Simulation summary

## Al4PSb2As (Pm)
HSE06 results
computed band gap: 1.20 eV

## Gd2CoNi2Si6 (P2/m)
PBE+U results
largest spin moment on one atom: 6.920 μB

## LaYO3 (P-3m1), (0001) biaxial strain, ε = -0.8%
PET-OMAD-S (machine-learned potential) results
energy relative to the unstrained cell: 8.791 meV/atom
mean in-plane stress, positive in tension: 3.376 GPa

## KAuMnS2 (I-4m2)
PW91 results
remark: not the ground state
mean electron effective mass: 0.17 m_e

## C5Si (P3m1), (0001) biaxial strain, ε = +0.75%
PBEsol results
strain normal to the (0001) plane: -0.150 %

## Cs2NaAuCl6 (I4/mmm), (110) biaxial strain, ε = -1.2%
PBE results
strain normal to the (110) plane: 0.439 %

## NiPdGe (P4/nmm), on the lattice of IrPdGe
PBE results
density of states within about 0.2 eV of the Fermi level: 0.237 states/eV per atom

## YAlGa6N8 (C2/m)
r2SCAN results
mean distance from the Al site to its 6 nearest neighbours: 2.092 Å

## GeBiSbTe4, sheet
r2SCAN results
remark: doubtful
ionization energy: 5.25 eV

## LuMnHg2 (P4/mmm), -1% biaxial strain in the (100) plane
PBEsol results
density of states within about 0.4 eV of the Fermi level: 0.673 states/eV per atom
largest spin moment on one atom: 3.747 μB
energy relative to the unstrained cell: 1.393 meV/atom
mean in-plane stress, positive in tension: -0.979 GPa

## GeSe, two-dimensional crystal, in-plane strain: -1%, biaxial
LDA results
energy relative to the unstrained cell: 1.949 meV/atom
mean in-plane stress, positive in tension: -0.829 N/m

## TaTi3Si3Ge (Pmm2), (001) biaxial strain, ε = +1.2%
MACE-MPA-0 (machine-learned potential) results
volume: 15.4 Å³/atom

## Na2PdC2 (P-3m1), +2% biaxial strain in the (0001) plane, other dimensions held
PBEsol results
energy relative to the unstrained cell: 2.718 meV/atom
mean in-plane stress, positive in tension: 1.227 GPa

## Ba3ZrHf2O9 (Cmmm)
r2SCAN results
remark: doubtful: it includes the strain energy of another functional's geometry
formation energy: -3.69 eV/atom

## ScPO4 (I-4)
PET-OMAD-S (machine-learned potential) results
volume: 21.7 Å³/atom
observed: ScPO4 (I41/amd): volume 10.50 Å³/atom (diffraction)

## KGe3P3 (Pmc21), (001) biaxial strain, ε = +2.4%
LDA results
energy relative to the unstrained cell: 5.969 meV/atom
mean in-plane stress, positive in tension: 1.638 GPa

## LuOI (P4/nmm)
PBE+D3(BJ) results
remark: doubtful
static dielectric constant: 14.2

## Hf3V2N5 (R-3m)
MACE-MPA-0 (machine-learned potential) results
remark: without LO-TO splitting
highest zone-center phonon frequency: 481 cm-1

## CuSbBr4 (P2/m)
MACE-MPA-0+D3(BJ) (machine-learned potential) results
lowest optical phonon at the zone centre (negative if imaginary): 28.38 cm⁻¹

## Zn7S4Se3 (R3m), R3m order with 43% unlike pairs
r2SCAN results
volume: 20.9 Å³/atom

## Li2HfWS6 (R3)
PBE results
density: 4.808 g/cm³
mean distance to the nearest neighbour: 2.385 Å
lattice constant a: 6.367 Å
lattice constant c: 16.78 Å
mean distance from the S site to its 4 nearest neighbours: 2.542 Å

## GaAl2N3 (P3m1), P3m1 configuration, 17% heteroatomic pairs
LDA results
computed band gap: 3.12 eV
observed: GaAl2N3 (alloy, P63mc): band gap 4.87 eV (film, optical transmittance and reflectance)

## GdScO3 (Pnma), +1.5% uniaxial strain along [100]
PBE results
volume: 12.9 Å³/atom
observed: unstrained GdScO3 (Pnma): volume 12.47 Å³/atom (diffraction)

## Ga3Al2P2As3 (R3m)
MACE-MPA-0 (machine-learned potential) results
volume: 22.3 Å³/atom